Calculated properties

We ran MACE-MPA-0 (machine-learned potential) on Fe<sub>2</sub>Co<sub>4</sub>InSb (R-3m, #166) and found that its bulk modulus is 181 GPa.
We ran SevenNet-l3i5 (machine-learned potential) on ordered KTa<sub>0.5</sub>Nb<sub>0.5</sub>S<sub>3</sub> (P4/mmm, #123) and found that its bulk modulus is 75 GPa.
When LiNa<sub>2</sub>CuTe<sub>2</sub> (P-6m2, #187) is calculated with DFT (PBEsol), the bulk modulus is 29 GPa.
We ran SevenNet-0 (machine-learned potential) on Pt<sub>8</sub>Al<sub>2</sub>Te (P4/mmm, #123) and found that its bulk modulus is 148 GPa.
When Fe (Fm-3m, #225) is calculated with MACE-MPA-0 (machine-learned potential), the bulk modulus is 64 GPa. In experiments on Fe (α, Im-3m), the bulk modulus is 168 GPa (300 K).
We ran DFT (PBEsol) on SnZn3Zr4O12 (Im-3) and found that its bulk modulus is 195 GPa.
When CuAl<sub>3</sub> (P4/mmm, #123) is calculated with EAM (force field), the bulk modulus is 150 GPa.
When B2 AuMn (Pm-3m, #221) is calculated with PET-OMat-S (machine-learned potential) (remark: not the ground state), the bulk modulus is 104 GPa.
When MgBe2As2 (P-3m1) is calculated with rSCAN, the bulk modulus is 82 GPa.
We ran PET-OMAD-S (machine-learned potential) on Ge2SSe (R-3m) and found that its bulk modulus is 66 GPa.
We ran PBE+D3 on LaAlO<sub>3</sub> (Imma, #74) (remark: doubtful: the cell is unstable against strain in DFT) and found that its bulk modulus is 182 GPa. Experimentally, LaAlO3 (R-3c) has a bulk modulus of 195.8 GPa (average of Carpenter et al.'s measured elastic constants).
We ran DFT (PBE) on HfSi<sub>2</sub> (P6<sub>4</sub>22, #181) and found that its bulk modulus is 138 GPa.
When SnGe<sub>11</sub> (P3m1, #156) is calculated with PET-OMAD-S (machine-learned potential), the bulk modulus is 58 GPa.
We ran Stillinger-Weber (force field) on Hg3Se2Te (Imm2) and found that its bulk modulus is 48 GPa.
When PBr<sub>3</sub> (P6<sub>3</sub>, #173) is calculated with SevenNet-l3i5+D3(BJ) (machine-learned potential), the bulk modulus is 8 GPa.
We ran DFT-LDA on 6H-ZnS (P63mc starting geometry (form 1)) and found that its bulk modulus is 85 GPa. In the lab, ZnS (phase not stated) shows a bulk modulus of 77.6 GPa.
When CoZrP<sub>2</sub> (P4/nmm, #129) is calculated with DFT (r2SCAN), the bulk modulus is 169 GPa.
When wurtzite GaN (P6<sub>3</sub>mc, #186) is calculated with DFT (PBE), the bulk modulus is 172 GPa. In experiments on it, the bulk modulus is 210 GPa (wurtzite, 300 K, adiabatic, from the measured elastic constants).
We ran DFT (PBE) on L12 Ag3In (Pm-3m) and found that its bulk modulus is 80 GPa.
We ran PET-OMAD-S (machine-learned potential) on Al<sub>6</sub>N<sub>5</sub>P (P3m1, #156) and found that its bulk modulus is 160 GPa.
We ran PET-OMat-S (machine-learned potential) on Al<sub>8</sub>N<sub>5</sub>P<sub>3</sub> (P3m1, #156) and found that its bulk modulus is 123 GPa.
We ran DFT (PBE) on Ga<sub>2</sub>NP (P3m1, #156) and found that its bulk modulus is 101 GPa.
We ran DFT (r2SCAN) on ordered Si<sub>0.5</sub>Sn<sub>0.5</sub> (P-6m2, #187) and found that its bulk modulus is 63 GPa.
We ran PET-MAD-S 1.6 (machine-learned potential) on Zr<sub>3</sub>Nb<sub>3</sub>Ga<sub>2</sub> (Pmm2, #25) and found that its bulk modulus is 106 GPa.
We ran PBE+D3(BJ) on wurtzite ZnO (P63mc) and found that its bulk modulus is 138 GPa. Experiment gives it a bulk modulus of 143 GPa.
When MgTe (Fm-3m) (started as P3121) is calculated with DFT-LDA, the bulk modulus is 53 GPa.
We ran PET-OMat-S (machine-learned potential) on ScRh (Pm-3m) (on the lattice of YRh) and found that its bulk modulus is 59 GPa.
We ran PBE+D3(BJ) on ZrS<sub>2</sub> (P-3m1, #164) and found that its bulk modulus is 40 GPa. Measurements on it find a bulk modulus of 32.7 GPa (powder, synchrotron XRD without pressure medium).
We ran rigid-ion Morse (force field) on Ba<sub>2</sub>SrZr<sub>3</sub>O<sub>9</sub> (Pmm2, #25) (remark: doubtful) and found that its bulk modulus is 181 GPa.
When ordered Sb<sub>2</sub>S<sub>1.5</sub>Te<sub>1.5</sub> (C2/m, #12) is calculated with SevenNet-0+D3(BJ) (machine-learned potential), the bulk modulus is 34 GPa.
We ran MACE-MPA-0 (machine-learned potential) on ordered In<sub>0.6</sub>Al<sub>0.4</sub>P (Imm2, #44) and found that its bulk modulus is 83 GPa.
When CuPt-ordered Al<sub>0.5</sub>Ga<sub>0.5</sub>As (R3m, #160) is calculated with DFT (PBEsol), the bulk modulus is 72 GPa.